Computed values

compound	space group	case	functional	remark	volume per atom [Å³/atom]	experiment
Al2Ga2P3As	Amm2	1 + 1 superlattice	PET-OMat-S (machine-learned potential)	-	21.5	-
LaPd2GaSb	Pma2	superlattice with 2/2 periodicity	PET-MAD-S 1.6 (machine-learned potential)	-	21.3	-
cinnabar-type mercury(II) telluride	-	-	PET-OMAD-S (machine-learned potential)	-	29.9	HgTe (F-43m): volume = 33.70 Å³/atom (diffraction)
wurtzite AlN	P63mc	-	PET-OMat-S (machine-learned potential)	-	10.6	volume = 10.43 Å³/atom (diffraction)
ScVSiGe	P21	superlattice with 2/2 periodicity	PBE	-	16.1	-
In4AsPSb2	Pm	superlattice with 1/1 periodicity	AM05	-	31.3	-
In3GaTeSeS2	P3m1	superlattice with 1/1 periodicity	PBE+D3(BJ)	-	27.9	-
Cd2SSe	P-4m2	-	PET-MAD-S 1.6 (machine-learned potential)	-	27.0	-
ZrSnSe2S2	Cmmm	superlattice with 3/3 periodicity	PET-OMat-S (machine-learned potential)	-	25.7	-
Al2AsP	P-4m2	superlattice with 3/3 periodicity	GFN1-xTB (tight binding)	-	21.5	-
Co2PdPtNi2	P3m1	superlattice with 2/2 periodicity	PET-OMat-S (machine-learned potential)	-	12.7	-
IrNiCu2	P3m1	-	PBE	-	12.7	-
LuZr	P-6m2	superlattice with 1/1 periodicity	PBE	-	25.8	-
PdPtBiSn	P3m1	superlattice with 1/1 periodicity	PET-OMAD-S (machine-learned potential)	-	21.1	-
MnFe3Ni3Co	Pmm2	superlattice with 2/2 periodicity	SevenNet-l3i5 (machine-learned potential)	-	11.2	-
Li	Fm-3m	-	PBEsol	-	20.0	volume = 21.35 Å³/atom (diffraction)
HfTiSiGe	Pm	-	LDA	-	15.9	-
Au3CuSn2Sb2	P2/m	superlattice with 1/1 periodicity	r²SCAN	-	22.4	-
Na2Mg2SbAs	Pmma	superlattice with 1/1 periodicity	PBEsol	-	24.9	-
TiNbCN	P3m1	-	PET-OMAD-S (machine-learned potential)	-	10.2	-
ZrHfCN	P4/mmm	-	PBEsol	-	12.0	-
Li2InSb	P4/mmm	-	PET-OMAD-S (machine-learned potential)	-	19.7	-
AgAuPdSn	Pmn21	-	rSCAN	-	17.8	-
InGaP2	Pca21	2 + 2 superlattice	GFN1-xTB (tight binding)	-	24.0	-
Sn2SSe3	P3m1	-	SevenNet-l3i5+D3(BJ) (machine-learned potential)	-	25.3	-
Ga4P2SbAs	Pm	superlattice with 2/2 periodicity	PBEsol	-	22.6	-
infinite-layer CaCoO2	P4/mmm	-	rigid-ion Morse (force field)	doubtful: it relaxed to a cell whose proportions differ from the given one's by over 8%	12.2	-
In2NaLiO2	P4/mmm	2 + 2 superlattice	PBE	-	15.8	-
CdHgZn2S4	P3m1	superlattice with 2/2 periodicity	PBEsol	-	22.0	-
HgZnSeTe	P3m1	-	r²SCAN	-	28.9	-
Be2YNbSiGe	P3m1	superlattice with 1/1 periodicity	r²SCAN	-	15.2	-
AlInGa2N2As2	Pmm2	superlattice with 1/1 periodicity	PBEsol	-	17.3	-